## rock-salt LaTe (space group Fm-3m)
HSEsol results
formation energy: -1.83 eV per atom
measured: formation enthalpy -279.2 kJ/mol (298 K, Knudsen effusion mass spectrometry)

## Heusler Co2TiSn (space group Fm-3m)
PBE+D3 results
formation energy: -0.43 eV per atom
measured: formation enthalpy -154 kJ/mol (powder, 298 K, high-temperature direct synthesis calorimetry)